crystal, symmetry, functional, remark, result, lab value
CaYCuSeS₂, Cmcm, hybrid DFT (HSE06), -, clamped-ion dielectric permittivity ε(∞) 5.88; refractive index (RI) 2.43; n_max − n_min 0.150; reflectance in the transparent region below the gap 0.173; electronic part of the polarisability (αel) 19.5 Å³ per formula unit, -
NdGeBO₅, P2₁/c, DFT (r2SCAN), -, clamped-ion dielectric permittivity ε(∞) 3.37; phonon contribution to the static permittivity 6.47; refractive index (RI) 1.84; n_max − n_min 0.022; reflectance in the transparent region below the gap 0.087; electronic part of the polarisability (αel) 10.0 Å³ per formula unit, -
C₂H₄N₈O₂Zn, C2/c, r2SCAN and r2SCAN+rVV10, -, clamped-ion dielectric permittivity ε(∞) 2.84; phonon contribution to the static permittivity 2.40; refractive index (RI) 1.68; n_max − n_min 0.350; reflectance in the transparent region below the gap 0.065; electronic part of the polarisability (αel) 15.0 Å³ per formula unit, -
BaCuFeF₇, Cc, r2SCAN+U and HSE06, -, clamped-ion dielectric permittivity ε(∞) 2.51; phonon contribution to the static permittivity 8.15; refractive index (RI) 1.58; n_max − n_min 0.027; reflectance in the transparent region below the gap 0.051; electronic part of the polarisability (αel) 10.5 Å³ per formula unit, -
NpCl4, I41/amd, hybrid DFT (HSE06), -, clamped-ion dielectric permittivity ε(∞) 4.12; refractive index (RI) 2.03; n_max − n_min 0.174; reflectance in the transparent region below the gap 0.115; electronic part of the polarisability (αel) 15.6 Å³ per formula unit, -
BaAg₂SiSe₃S, Cm, hybrid DFT (HSE06), -, clamped-ion dielectric permittivity ε(∞) 6.04; refractive index (RI) 2.46; n_max − n_min 0.208; reflectance in the transparent region below the gap 0.178; electronic part of the polarisability (αel) 29.9 Å³ per formula unit, -
Cs₃Re₃S₄I₄, Fm3̄m, hybrid DFT (HSE06), -, clamped-ion dielectric permittivity ε(∞) 3.88; refractive index (RI) 1.97; n_max − n_min 0.000; reflectance in the transparent region below the gap 0.106; electronic part of the polarisability (αel) 57.6 Å³ per formula unit, -
PbS₂, I4/mcm, hybrid DFT (HSE06), -, clamped-ion dielectric permittivity ε(∞) 10.7; refractive index (RI) 3.27; n_max − n_min 0.152; reflectance in the transparent region below the gap 0.282; electronic part of the polarisability (αel) 13.0 Å³ per formula unit, -
6H-RbZnF₃, -, hybrid DFT (HSE06), -, clamped-ion dielectric permittivity ε(∞) 2.24; refractive index (RI) 1.50; n_max − n_min 0.005; reflectance in the transparent region below the gap 0.040; electronic part of the polarisability (αel) 5.04 Å³ per formula unit, "RbZnF3 (Pm-3m): refractive index 1.508 (powder, at 589 nm, grain immersion)"
Cs₃Mo₂I₉, P6₃/mmc, r2SCAN+U+rVV10 and HSE06, -, clamped-ion dielectric permittivity ε(∞) 4.06; phonon contribution to the static permittivity 2.53; refractive index (RI) 2.01; n_max − n_min 0.062; reflectance in the transparent region below the gap 0.113; electronic part of the polarisability (αel) 70.1 Å³ per formula unit, -
Al₅O₃N₃, Pmm2, DFT (r2SCAN), -, clamped-ion dielectric permittivity ε(∞) 3.36; phonon contribution to the static permittivity 3.34; refractive index (RI) 1.83; n_max − n_min 0.058; reflectance in the transparent region below the gap 0.086; electronic part of the polarisability (αel) 13.0 Å³ per formula unit, -
Sr₂RhSbO₆, P2₁/c, DFT (r2SCAN), -, clamped-ion dielectric permittivity ε(∞) 6.38; phonon contribution to the static permittivity 8.70; refractive index (RI) 2.53; n_max − n_min 0.031; reflectance in the transparent region below the gap 0.187; electronic part of the polarisability (αel) 19.3 Å³ per formula unit, -
CuMoF₆, P1̄, hybrid DFT (HSE06), -, clamped-ion dielectric permittivity ε(∞) 2.70; refractive index (RI) 1.64; n_max − n_min 0.100; reflectance in the transparent region below the gap 0.059; electronic part of the polarisability (αel) 8.89 Å³ per formula unit, -
scheelite SrWO₄, I4₁/a, hybrid DFT (HSE06), -, clamped-ion dielectric permittivity ε(∞) 3.23; refractive index (RI) 1.80; n_max − n_min 0.008; reflectance in the transparent region below the gap 0.081; electronic part of the polarisability (αel) 8.96 Å³ per formula unit, "refractive index 1.8618 (at 589 nm, in the basal plane)"
calcite CaCO₃, R3̄c, DFT (r2SCAN), -, clamped-ion dielectric permittivity ε(∞) 2.63; phonon contribution to the static permittivity 5.82; refractive index (RI) 1.62; n_max − n_min 0.171; reflectance in the transparent region below the gap 0.056; electronic part of the polarisability (αel) 5.14 Å³ per formula unit, "electronic permittivity 2.17 (along c, infrared reflectance), refractive index 1.63 (powder, filler pigment), size of the birefringence 0.172 (calcite, at 589 nm)"
RbBa₄Sb₃O, I4/mcm, hybrid DFT (HSE06), -, clamped-ion dielectric permittivity ε(∞) 6.73; refractive index (RI) 2.59; n_max − n_min 0.036; reflectance in the transparent region below the gap 0.197; electronic part of the polarisability (αel) 51.7 Å³ per formula unit, -
MgCdSn₂P₄, I4̄, r2SCAN and r2SCAN+rVV10, -, clamped-ion dielectric permittivity ε(∞) 9.18; phonon contribution to the static permittivity 2.56; refractive index (RI) 3.03; n_max − n_min 0.056; reflectance in the transparent region below the gap 0.254; electronic part of the polarisability (αel) 34.9 Å³ per formula unit, -
PdSe₆Br₂, P1̄, r2SCAN and r2SCAN+rVV10, -, clamped-ion dielectric permittivity ε(∞) 7.88; phonon contribution to the static permittivity 1.96; refractive index (RI) 2.81; n_max − n_min 0.806; reflectance in the transparent region below the gap 0.225; electronic part of the polarisability (αel) 39.9 Å³ per formula unit, -
Sr₂BiV₃O₁₁, P1̄, hybrid DFT (HSE06), -, clamped-ion dielectric permittivity ε(∞) 3.88; refractive index (RI) 1.97; n_max − n_min 0.068; reflectance in the transparent region below the gap 0.107; electronic part of the polarisability (αel) 28.7 Å³ per formula unit, -
Cs₂NaVCl₆, Fm3̄m, r2SCAN+U+rVV10 and HSE06, -, clamped-ion dielectric permittivity ε(∞) 2.93; phonon contribution to the static permittivity 3.19; refractive index (RI) 1.71; n_max − n_min 0.000; reflectance in the transparent region below the gap 0.069; electronic part of the polarisability (αel) 25.2 Å³ per formula unit, -
BaSrMnTe₃, Cmcm, r2SCAN+rVV10 and PBEsol+U, -, clamped-ion dielectric permittivity ε(∞) 6.68; phonon contribution to the static permittivity 5.19; refractive index (RI) 2.58; n_max − n_min 0.088; reflectance in the transparent region below the gap 0.195; electronic part of the polarisability (αel) 33.3 Å³ per formula unit, -
EuZrS3, Pnma, PBEsol+U, -, clamped-ion dielectric permittivity ε(∞) 10.2; phonon contribution to the static permittivity 40.6; refractive index (RI) 3.20; n_max − n_min 0.136; reflectance in the transparent region below the gap 0.274; electronic part of the polarisability (αel) 20.4 Å³ per formula unit, -
KNiH9C2O10, P-1, r2SCAN+U and HSE06, has imaginary modes, clamped-ion dielectric permittivity ε(∞) 2.38; refractive index (RI) 1.54; n_max − n_min 0.142; reflectance in the transparent region below the gap 0.045; electronic part of the polarisability (αel) 15.4 Å³ per formula unit; highest polar LO phonon frequency 3562 cm^-1, -
Ba3W2O9, R-3m, DFT (r2SCAN), has imaginary modes, clamped-ion dielectric permittivity ε(∞) 4.49; refractive index (RI) 2.12; n_max − n_min 0.133; reflectance in the transparent region below the gap 0.129; electronic part of the polarisability (αel) 25.5 Å³ per formula unit; highest polar LO phonon frequency 882 cm^-1, -
In₃GaO₆, Ia3̄, hybrid DFT (HSE06), -, clamped-ion dielectric permittivity ε(∞) 4.02; refractive index (RI) 2.00; n_max − n_min 0.000; reflectance in the transparent region below the gap 0.112; electronic part of the polarisability (αel) 14.7 Å³ per formula unit, -
BaZn2Si2O7, Cmcm, DFT (r2SCAN), -, clamped-ion dielectric permittivity ε(∞) 2.88; phonon contribution to the static permittivity 6.07; refractive index (RI) 1.70; n_max − n_min 0.047; reflectance in the transparent region below the gap 0.067; electronic part of the polarisability (αel) 15.5 Å³ per formula unit, -
Ba₃LaScS₆, R3̄c, r2SCAN and r2SCAN+rVV10, -, clamped-ion dielectric permittivity ε(∞) 5.41; phonon contribution to the static permittivity 9.32; refractive index (RI) 2.33; n_max − n_min 0.136; reflectance in the transparent region below the gap 0.159; electronic part of the polarisability (αel) 42.6 Å³ per formula unit, -
Sr₂CaSe₃, P3̄m1, r2SCAN and r2SCAN+rVV10, -, clamped-ion dielectric permittivity ε(∞) 4.86; phonon contribution to the static permittivity 5.54; refractive index (RI) 2.20; n_max − n_min 0.002; reflectance in the transparent region below the gap 0.141; electronic part of the polarisability (αel) 23.2 Å³ per formula unit, -
Cu₂HgO₄, I4₁/a, hybrid DFT (HSE06), -, clamped-ion dielectric permittivity ε(∞) 7.99; refractive index (RI) 2.83; n_max − n_min 0.611; reflectance in the transparent region below the gap 0.228; electronic part of the polarisability (αel) 13.0 Å³ per formula unit, -
beta-MnO2, P42/mnm, hybrid DFT (HSE06), -, clamped-ion dielectric permittivity ε(∞) 8.50; refractive index (RI) 2.92; n_max − n_min 0.204; reflectance in the transparent region below the gap 0.239; electronic part of the polarisability (αel) 4.73 Å³ per formula unit, "refractive index 2.4 (pyrolusite, at 589 nm)"
BiBO₃, P2₁/c, hybrid DFT (HSE06), -, clamped-ion dielectric permittivity ε(∞) 4.01; refractive index (RI) 2.00; n_max − n_min 0.093; reflectance in the transparent region below the gap 0.112; electronic part of the polarisability (αel) 7.85 Å³ per formula unit, -
TlCu₂O₂, Imma, hybrid DFT (HSE06), -, clamped-ion dielectric permittivity ε(∞) 7.09; refractive index (RI) 2.66; n_max − n_min 0.345; reflectance in the transparent region below the gap 0.206; electronic part of the polarisability (αel) 12.0 Å³ per formula unit, -